NbPt2S4Se2 (C2/m), under 6 GPa; r2SCAN+D3(BJ); calculated electronic band gap 0.00 eV
Sn2Pb2SeTe3 (Cmmm), under 2 GPa; r²SCAN; calculated electronic band gap 0.00 eV
Li4UO5 (I4/m), (001)-plane biaxial strain: +0.75%; DD-r2SCANH; calculated electronic band gap 5.01 eV
ZnAl2Se4 (R-3m); HSE06+D3; calculated electronic band gap 1.94 eV; vs measured: ZnAl2Se4 (I-4): band gap 3.52 eV (13 K, optical energy gap)
WMoS6 (P3m1); HSE; calculated electronic band gap 0.51 eV
wolframite-type MnMoO4, (001)-plane biaxial strain: -2.25%; PBEsol+DMFT; calculated electronic band gap 1.91 eV
C38H22 (P21/c); HSE06+D3; calculated electronic band gap 1.94 eV
In3AlGa2P3Sb3 (P31m); HSE; calculated electronic band gap 0.62 eV
Sc3AlN4 (P2/m); HSE; calculated electronic band gap 1.28 eV
MoPd7 (I4/mmm), (100)-plane biaxial strain: -0.75%; HSE; calculated electronic band gap 0.00 eV
Cs4CdZnSn2 (C2/m); r²SCAN; calculated electronic band gap 0.65 eV
Ni2CuZn (Fm-3m); GGA-PBEsol; calculated electronic band gap 0.00 eV